DFT results

cesium metaniobate (CsNbO3) (P4mm) was studied in sX-LDA, where its calculated bandgap equals 2.9 eV.

W2Ti2S7Se (P3m1) (-1.5% biaxial strain in the (0001) plane) was studied in rVV10, where its calculated bandgap equals 0.0 eV.

Al2Ga2GeAs2Se (C2) was studied in HSE06 hybrid DFT, where its calculated bandgap equals 1.8 eV.

Within HSE12, LiCu2SbS4 (I-42m) is found to have a calculated bandgap of 2.0 eV.

Experimentally, GeO2 (rutile, P42/mnm) has a band gap of 4.6 eV (single crystal, spectroscopic ellipsometry). Within WC, cristobalite-type germanium(IV) oxide (P41212) is found to have a calculated bandgap of 3.2 eV.

Rb2LiRhBr6 (P-3m1) (+3% uniaxial strain parallel to [11-20]) was studied in HSE06 hybrid DFT, where its calculated bandgap equals 2.8 eV.

Within HSE12s+SOC, Hf3Si4C7 (R3m) (at the lattice parameters of Ti3Si4C7) is found to have a calculated bandgap of 1.3 eV.

Within AM05, BaLaZn2Si2 (P-3m1) (+2% biaxial strain in the (0001) plane) is found to have a calculated bandgap of 0.0 eV.

Sn3S4Se2 (C2/m) (-4.5% uniaxial strain along [010]) was studied in HSE12, where its calculated bandgap equals 1.4 eV.

Pb3Sn2Se4Te (R3m) (under +6.75% shear between [0001] and [1-100]) was studied in HISS, where its calculated bandgap equals 0.5 eV.

Within optB88-vdW, Co3RhAs4 (Pm) is found to have a calculated bandgap of 0.0 eV.

magnesium indium selenide (MgIn2Se4) (I-42m) (+1.6% biaxial strain parallel to (110), zero out-of-plane strain) was studied in WC, where its calculated bandgap equals 0.9 eV.